[r2SCAN+U] Fe2 In3 Mn1 O9 (Cmcm, No. 63): bulk modulus = 185 GPa
[r2SCAN+rVV10] Cr1 O5 Ru1 (C2/c, No. 15): net moment = 0.00 μB per atom
[r2SCAN+rVV10] Ga1 In1 Se1 (R-3m, No. 166): energy of formation = -0.39 eV per atom
[r2SCAN+rVV10] Sb4 Sc2 V3 (P63/mmc, No. 194) (remark: the magnetic order is undecided): net moment = 0.01 μB per atom
[DFT (r2SCAN)] SrCrCoPdP3 (Pc): density = 5.55 g/cm³, energy above competing phases = 78 meV/atom, cohesive energy = 4.19 eV/atom, states at Fermi level = 0.44 per eV per atom
[DFT (r2SCAN)] C4 Ca1 Mn4 Tm3 (P-4m2, No. 115): density = 6.99 g/cm³, energy above competing phases = 43 meV/atom, states at Fermi level = 0.23 per eV per atom
[r2SCAN+D4] S (sulfur) (I41/acd, No. 142): density = 2.02 g/cm³, energy above competing phases = 51 meV/atom [observed: S (rhombic α, Fddd): density = 2.07 g/cm³ (293 K)]
[r2SCAN+rVV10] Si1 Te4 Zn2 (I-4, No. 82): shear modulus = 24 GPa, Young's modulus = 59 GPa
[DFT (r2SCAN)] LaMn2Si2 (I4/mmm): volume = 18.5 Å³ per atom [observed: volume = 18.03 Å³/atom (diffraction)]
[DFT (r2SCAN)] Nb1 Pt3 Si1 (P-4m2, No. 115): energy of formation = -0.54 eV per atom
[DFT (r2SCAN)] Al2 Au1 Cu1 Ga2 (P4mm, No. 99): volume = 17.0 Å³ per atom
[hybrid DFT (HSE06)] Ca1 Hf2 O5 (P21/c, No. 14): calculated least direct gap = 5.38 eV, calculated band gap with spin-orbit coupling = 5.35 eV
[DFT (r2SCAN)] Cr3 Cs1 Se4 (P6/mmm, No. 191) (remark: the magnetic order is undecided): largest atomic moment = 3.16 μB, magnetisation = 0.00 T, size of the spin polarisation at Fermi level = 0.00 %, lead of parallel spins over the best other order = -87 meV per magnetic atom
[DFT (r2SCAN)] B6 Fe6 Os3 Sc1 Y2 (C222, No. 21): net moment = 0.22 μB per atom
[r2SCAN+rVV10] Rh2Si2Se (P21/c): energy of formation = -0.52 eV per atom
[r2SCAN+rVV10] Se5 Zr3 (Cc, No. 9): energy of formation = -1.59 eV per atom
[PBEsol+DMFT at 600 K with J = 1 eV and a fixed double counting, paramagnetic] Mn1 Si4 Ti1 (F222, No. 22), j: 1.0, double counting: fixed, bands: pbesol, kelvin: 600: paramagnet's gap by DMFT = 0.0 eV, mass enhancement by DMFT = 2.20, electronic heat capacity coefficient γ by DMFT, per formula unit = 29.5 mJ/(mol K²), paramagnet's largest lasting local moment along one axis by DMFT = 1.08 μB, largest instantaneous local moment along one axis by DMFT = 2.26 μB
[DD-r2SCANH with spin-orbit coupling] BaCO3 (P-62m): excess of the least direct gap over the band gap by DD-r2SCANH = 0.06 eV
[DFT (r2SCAN)] ZnO (zinc oxide) (Pa-3, No. 205): bulk modulus = 144 GPa [observed: ZnO (zincite, P63mc): bulk modulus = 141.1 GPa (adiabatic)]
[DFT (r2SCAN)] V3 Zn1 (Pm-3n, No. 223): net moment = 0.00 μB per atom
[r2SCAN+U] Cu2 Ni1 O3 (C2/m, No. 12): calculated least direct gap = 1.38 eV
[DFT (r2SCAN)] Ga1 La1 O2 (P21/m, No. 11): energy of formation = -2.62 eV per atom
[r2SCAN+U] O5 Ru1 V2 (Pc, No. 7): volume = 10.4 Å³ per atom
[DFT (r2SCAN)] Ca3Zr4As3 (C2/m): net moment = 0.00 μB per atom